DFT results

According to r²SCAN, Al₂PdRu (P4/mmm) (remark: doubtful: it includes the strain energy of another functional's geometry) has a formation energy of -0.88 eV per atom. At the PBE level, GeSnO3 (Pm-3m) shows a shear modulus (Hill average) of 72.84 GPa, a Young's modulus (Hill average) of 186.1 GPa, an elastic constant C11 of 260.5 GPa, an elastic constant C12 of 78.46 GPa and an elastic constant C44 of 62.74 GPa. At the PET-MAD-S 1.6 (machine-learned potential) level, SnMg₁₄Sb (Amm2) (+1.2% isotropic strain within the (001) plane) shows an energy relative to the unstrained cell of 1.390 meV/atom and a mean in-plane stress, positive in tension of 0.803 GPa. At the WC level, TaNb (R3̄m) shows a volume of 18.1 Å³ per atom. According to PBEsol, RuTiSr₂O₆ (I4/m) has a net magnetic moment of 0.20 μB per atom. At the LDA level, TiZrC₂ (C2/m) shows a formation energy of -0.86 eV per atom. At the PBE+D3(BJ) level, SrBaO₂₀ (P422) (+2% strain along [110], no Poisson relaxation) shows a density of states within about 0.4 eV of the Fermi level of 0.611 states/eV per atom, an energy relative to the unstrained cell of 0.369 meV/atom and a uniaxial stress, positive in tension of 0.974 GPa. According to MACE-MPA-0 (machine-learned potential), NbTa₃C₄ (Cmmm) (under uniaxial strain of -2% in the [010] direction) has an energy relative to the unstrained cell of 9.735 meV/atom and a uniaxial stress, positive in tension of -14.23 GPa. At the PBEsol level, Ir₃LaGeSi (P6̄m2) shows a lattice constant a of 5.604 Å, a lattice constant c of 3.744 Å, a density of 13.31 g/cm³ and a mean distance to the nearest neighbour of 2.592 Å. At the PBE level, a sheet of germanium selenide (strained +1.5% along both in-plane axes) shows an energy relative to the unstrained cell of 2.365 meV/atom and a mean in-plane stress, positive in tension of 0.721 N/m. At the PBE+D3(BJ) level, indium antimonide shows a shear modulus (Hill average) of 20.07 GPa, a Young's modulus (Hill average) of 51.97 GPa, an elastic constant C11 of 59.59 GPa, an elastic constant C12 of 33.46 GPa, an elastic constant C44 of 26.77 GPa and a Poisson's ratio (Hill average) of 0.295. When it is measured, the shear modulus is 22.1 GPa (isotropic average of measured elastic constants), the Young's modulus is 61.9 GPa (zincblende, isotropic polycrystal average), the C11 is 65.9 GPa (zincblende), the C12 is 38 GPa, the C44 is 30.2 GPa (single crystal, 300 K) and the Poisson's ratio is 0.298 (isotropic average of measured elastic constants). According to PBE0@PBE, Zn8S7Se (P3m1) has a computed smallest direct gap of 3.667 eV. At the PET-OMat-S (machine-learned potential) level, zinc chromite (I4₁/amd) (remark: doubtful; without LO-TO splitting) shows a highest zone-center phonon frequency of 646 cm⁻¹. Experimentally, ZnCr2O4 (cubic spinel, Fd-3m) has a highest zone-centre phonon of 688 cm⁻¹ (single crystal, 300 K, Raman scattering). According to PBE, Al₂AsSb (Cm) (remark: doubtful: it includes the strain energy of another functional's geometry) has a formation energy of -0.31 eV per atom. At the PBEsol level, AgLaO₂ (R3̄m) (2.5 GPa) shows a lowest optical phonon at the zone centre (negative if imaginary) of 86.33 cm⁻¹, a mean electronic relative permittivity of 4.990, a long-wavelength refractive index (mean over directions) of 2.234 and a birefringence (extraordinary less ordinary index) of -0.088. According to PBE, Na4PtO4 (I4/m) (remark: without LO-TO splitting) has a highest zone-center phonon frequency of 610 cm⁻¹.